Simulation summary

Task: estimate the PBE result for Li2AgAuPd2O4 (space group Pmm2) (superlattice with a 2 + 2 repeat).
Answer: crystal density 7.694 g/cm3, mean nearest-neighbor separation 2.072 Å, unit-cell parameter a 3.006 Å, lattice parameter b 4.442 Å, c 19.25 Å and average bond length from Ag to its 2 closest atoms 2.243 Å

Q: What does r2SCAN give for CaMg2Bi2 (space group P-3m1)?
A: The crystal density is 5.594 g/cm3, the mean nearest-neighbor separation is 2.996 Å, the unit-cell parameter a is 4.747 Å, the c is 7.706 Å and the average bond length from Bi to its 7 closest atoms is 3.096 Å.
Experimentally, it has a density of 5.8 g/cm³ (Al2CaSi2 type, direct density measurement) and a = 4.733, c = 7.678 Å (CaAl2Si2 type, trigonal, 300 K, neutron powder diffraction).

Q: What does PBEsol give for MnCrRhCo (space group P4/mmm) (superlattice with a 2 + 2 repeat)?
A: The crystal density is 9.107 g/cm3, the mean nearest-neighbor separation is 2.508 Å, the unit-cell parameter a is 4.107 Å, the c is 11.62 Å, the average bond length from Mn to its 8 closest atoms is 2.524 Å and the average bond length from Cr to its 8 closest atoms is 2.507 Å.

Q: What does PBEsol give for SnNi3 (space group Pmmn)?
A: The crystal density is 9.852 g/cm3, the mean nearest-neighbor separation is 2.524 Å, the unit-cell parameter a is 4.209 Å, the lattice parameter b is 5.260 Å, the c is 4.489 Å and the average bond length from Sn to its 12 closest atoms is 2.612 Å.

Task: estimate the PBEsol result for SnPbGe2P2As2 (space group Cm) (superlattice with a 2 + 2 repeat).
Answer: crystal density 6.654 g/cm3, mean nearest-neighbor separation 2.555 Å, unit-cell parameter a 7.040 Å, lattice parameter b 3.749 Å, c 25.93 Å and lattice parameter β (conventional cell) 95.08 degrees

Q: What does PBEsol give for ordered Sr0.5Ca0.5FeO2 (space group P4/mmm) (superlattice with a 1 + 1 repeat)?
A: The crystal density is 5.213 g/cm3, the mean nearest-neighbor separation is 2.065 Å, the unit-cell parameter a is 3.817 Å, the c is 6.633 Å, the average bond length from Sr to its 8 closest atoms is 2.603 Å and the average bond length from Ca to its 8 closest atoms is 2.456 Å.

Task: estimate the PBEsol result for ordered Mg0.5Zn0.5Sn0.5Si0.5O3 (space group R3) (superlattice with a 1 + 1 repeat).
Answer: crystal density 5.603 g/cm3, mean nearest-neighbor separation 1.872 Å, unit-cell parameter a 5.049 Å, c 13.39 Å, average bond length from Zn to its 3 closest atoms 2.001 Å and average bond length from Mg to its 3 closest atoms 1.987 Å

Q: What does PBEsol give for RuOs (space group P-3m1) (superlattice with a 2 + 2 repeat)?
A: The crystal density is 17.75 g/cm3, the mean nearest-neighbor separation is 2.648 Å, the unit-cell parameter a is 2.712 Å, the c is 8.558 Å, the average bond length from Os to its 12 closest atoms is 2.683 Å and the average bond length from Ru to its 12 closest atoms is 2.680 Å.

Task: estimate the PBEsol result for ordered Ga0.5Al0.5As0.5P0.5 (space group Pmm2) (superlattice with a 3 + 3 repeat).
Answer: crystal density 3.909 g/cm3, mean nearest-neighbor separation 2.403 Å, unit-cell parameter a 3.935 Å, lattice parameter b 3.936 Å, c 16.67 Å and average bond length from P to its 4 closest atoms 2.379 Å

Q: What does PBEsol give for HfTiBC (space group Pmc21) (1 + 1 superlattice)?
A: The crystal density is 9.501 g/cm3, the mean nearest-neighbor separation is 2.022 Å, the unit-cell parameter a is 2.957 Å, the lattice parameter b is 4.814 Å, the c is 6.120 Å and the average bond length from B to its 2 closest atoms is 1.710 Å.

Task: estimate the PBEsol result for ordered Al0.5Ga0.5P0.5As0.25Sb0.25 (space group Cm) (superlattice with a 4 + 4 repeat).
Answer: crystal density 4.098 g/cm3, mean nearest-neighbor separation 2.410 Å, unit-cell parameter a 13.33 Å, lattice parameter b 4.014 Å, c 13.90 Å and lattice parameter β (conventional cell) 100.0 degrees

Q: What does PBE give for fcc cobalt?
A: The crystal density is 8.990 g/cm3, the mean nearest-neighbor separation is 2.488 Å, the unit-cell parameter a is 3.518 Å and the average bond length from Co to its 12 closest atoms is 2.488 Å.
In the lab, it shows a density of 8.7 g/cm³ (β, fcc (A1), 291 K) and a = 3.54 Å (γ, fcc, high-temperature phase).